Calculated properties

formula & space group & case & theory & remark & top zone-centre optical mode [cm^-1] & experimental value \\
\hline
Pd$_2$CuSn & I4/mmm & - & MACE-MPA-0 (machine-learned potential) & without LO-TO splitting & 174 & - \\
CaZn$_3$Ge & I4mm & - & DFT (PBEsol) & without LO-TO splitting & 237 & - \\
Ag$_2$ZnSnS$_2$Te$_2$ & Fmm2 & - & DFT-LDA & without LO-TO splitting & 285 & - \\
MgCd$_2$HgSe$_4$ & I-42m & +2.4% biaxial strain parallel to (001), zero out-of-plane strain & HSE06 hybrid DFT & without LO-TO splitting & 252 & - \\
PtGe$_2$ & Pnnm & +2% biaxial strain parallel to (001), zero out-of-plane strain & r2SCAN meta-GGA & without LO-TO splitting & 233 & - \\
ZrNbV4 & F-43m & - & HSE06 hybrid DFT & without LO-TO splitting & 246 & - \\
TaIrPtNi & Pmmm & - & HSE06 hybrid DFT & without LO-TO splitting & 213 & - \\
AgCl4In & I-4, #82 & under 1.5 GPa pressure & DFT-LDA & without LO-TO splitting & 321 & - \\
LuZrTi$_2$P$_2$ & I4mm & +0.75% biaxial strain parallel to (001) & DFT (PBEsol) & without LO-TO splitting & 347 & - \\
MoPt$_2$Ni$_2$ & C2/m & - & SevenNet-0 (machine-learned potential) & doubtful: it relaxed to a cell whose proportions differ from the given one's by over 8%; without LO-TO splitting & 210 & - \\
open-framework Si (Si24) & Cmcm & - & BEEF-vdW & without LO-TO splitting & 523 & Si (diamond cubic, Fd-3m): highest zone-centre phonon = 520 cm⁻¹ (single crystal, micro-Raman) \\
BaCa$_2$O$_3$ & Immm & with the lattice vectors of BaSr$_2$O$_3$ & Hartree-Fock+SOC & without LO-TO splitting & 361 & - \\
LiVOsGe & F-43m & - & DFT (PBEsol) & without LO-TO splitting & 458 & - \\
ordered Ta$_{1.5}$Nb$_{2.5}$Pt & Amm2 & +2.4% [010]/[100] shear strain & r2SCAN meta-GGA & without LO-TO splitting & 236 & - \\
Si$_4$C$_3$Ge & I-42m & [110] axis strained uniaxially by -0.5% & r2SCAN meta-GGA & without LO-TO splitting & 735 & - \\
Co$_2$HfSi$_2$ & I4/mmm & +3.6% [100]/[001] shear strain & HISS & without LO-TO splitting & 542 & - \\
TbRu2B2 & I4/mmm & -1.5% uniaxial strain along [110] & r2SCAN meta-GGA & without LO-TO splitting & 581 & - \\
Hf3In3Al2 & P-62m & - & HSE06 hybrid DFT & without LO-TO splitting & 291 & - \\
Zr$_3$C$_2$As & P6$_3$/mmc & - & DFT (PBEsol) & without LO-TO splitting & 581 & - \\
Cd3Hg2Se5 & R3m & -1% biaxial strain in the (10-10) plane & Stillinger-Weber (force field) & without LO-TO splitting & 257 & - \\
Ga$_2$Se$_2$Te & I4$_1$md & -4.5% biaxial strain parallel to (110) & HSE06 hybrid DFT & without LO-TO splitting & 294 & - \\
SrSnS2 & P4/mmm & - & r2SCAN meta-GGA & without LO-TO splitting & 234 & - \\
BaPb$_3$S$_4$ & Cmmm & [010] axis strained uniaxially by +0.8% & DFT (PBEsol) & without LO-TO splitting & 247 & - \\
Zr2SiAsTe2 & P-4m2 & - & DFT-LDA & without LO-TO splitting & 338 & - \\